First-principles data

AlB3N2As2 (R3m, No. 160) by GFN1-xTB (tight binding) → volume 11 Å³ per atom
HfTi3O8 (C222, No. 21), +1.5% isotropic strain within the (100) plane by CHGNet 0.3.0 (machine-learned potential) → strain energy 2.733 meV atom⁻¹, mean in-plane stress σ_∥ (positive = tensile) 2.420 GPa
MnNi2Cu (Cmmm) by GGA-PBEsol (remark: not the ground state; doubtful) → magnetization M 0.8 μB per atom
Nb3Au (Pm-3n, No. 223), under uniaxial strain of -2% in the [111] direction by PET-OMAD-S (machine-learned potential) → strain energy 2.186 meV atom⁻¹, uniaxial stress (tension positive) -2.100 GPa
CaF2-type CoSi2, -3% isotropic strain within the (001) plane by GGA-PBEsol → volume 12 Å³ per atom [experiment: unstrained CoSi2 (Fm-3m): volume = 12.87 Å³/atom (diffraction)]
Mo2Zr2C3N (R-3m, No. 166) by PET-MAD-S 1.6 (machine-learned potential) → formation energy per atom -0.6 eV/atom
Cd2SeTe (R3m, No. 160), +2.4% isotropic strain within the (0001) plane by bond-order (force field) → lowest zone-centre optic mode frequency (negative when imaginary) 56.91 1/cm
Hf5CuSn3 (P6_3/mcm, No. 193), under uniaxial strain of -2.4% in the [0001] direction by GGA-PBEsol → volume 20 Å³ per atom
cubic perovskite PbSnO3 (Pm-3m, No. 221) by optB88-vdW → shear modulus (VRH average) 80.84 GPa, E_VRH 202.2 GPa, single-crystal elastic constant C11 241.0 GPa, single-crystal elastic constant C12 82.14 GPa, single-crystal elastic constant C44 81.78 GPa
LiAlTe2 (R3m, No. 160) by GGA-PBEsol → calculated band gap E_g 0.4 eV
rock salt VN by GGA-PBEsol → mean density of states in a window of roughly ±0.2 eV centred on E_F 0.824 states/eV per atom
Pt2Ge3 (Pnma), +0.8% uniaxial strain along [001] by GGA-PBEsol → mean density of states in a window of roughly ±0.4 eV centred on E_F 0.259 states/eV per atom, strain energy 0.567 meV atom⁻¹, uniaxial stress (tension positive) 1.247 GPa
Al2PAs (R3m) by SevenNet-l3i5 (machine-learned potential) → volume 22 Å³ per atom
TaReS2Te2 (P3m1, No. 156), +1.5% biaxial strain in (0001), no Poisson relaxation by GGA-PBE → mean density of states in a window of roughly ±0.2 eV centred on E_F 0.833 states/eV per atom
Fe2NCl (P3m1) by PET-OMat-S (machine-learned potential) → volume 13 Å³ per atom
WC (P63mc) by AM05 → mean density of states in a window of roughly ±0.2 eV centred on E_F 0.436 states/eV per atom
rock-salt VC (Fm-3m) by optB86b-vdW → volume 9 Å³ per atom [experiment: volume = 9.14 Å³/atom (diffraction)]
SnPtSe2S2, atomically thin sheet by HSE06@PBE → E_vac − E_VBM 5.9 eV
zinc blende AlAs (F-43m, No. 216) by GW (G0W0 from PBE) → calculated band gap E_g 2.0 eV [experiment: band gap = 2.16 eV]
Ba2SeI2 (Ibam, No. 72) by HSE06@PBE → calculated E_g^dir 3.522 eV
CuFeC2O6 (R-3, No. 148) by GGA-PBE → magnetization M 0.5 μB per atom
NaYbS2 (R-3m, No. 166) by r²SCAN → volume 22 Å³ per atom [experiment: volume = 21.68 Å³/atom (293 K, diffraction)]
TiSiO4 (C2) by rigid-ion Morse (force field) → volume 18 Å³ per atom
half-Heusler LuPtSb by DFT-LDA → formation energy per atom -1.2 eV/atom
Ca6SnO8 (Fm-3m, No. 225) by GGA-PBEsol → static k value 12
SnSi4 (R3m, No. 160), -2.4% isotropic strain within the (0001) plane by GGA-PBEsol → lattice parameter a 3.896 Å, unit-cell parameter c 49.81 Å, theoretical density 3.516 g/cm³, mean NN distance 2.378 Å, shortest Sn–neighbor distance in the first coordination shell 2.494 Å, maximum first-shell Sn–neighbour separation r_max 2.584 Å
GeSi7 (Amm2), at 1.5 GPa by GGA-PBEsol → lowest zone-centre optic mode frequency (negative when imaginary) 82.32 1/cm
CuSe (P4_2/mmc, No. 131) by GGA-PBEsol → volume 20 Å³ per atom [experiment: CuSe (P63/mmc): volume = 19.31 Å³/atom (diffraction)]
In3GaSe4 (P3m1, No. 156) by PBE+D3(BJ) → volume 28 Å³ per atom
CoAl3 (Pm-3m), -1.5% uniaxial strain along [111] by GGA-PBEsol → mean density of states in a window of roughly ±0.2 eV centred on E_F 0.366 states/eV per atom, strain energy 1.725 meV atom⁻¹
BiAsSTe2 (R3m) by PBE+D3(BJ) → volume 27 Å³ per atom
diamond cubic Si (Fd-3m, No. 227) by r²SCAN → volume 20 Å³ per atom [experiment: volume = 20.02 Å³/atom (298 K, diffraction)]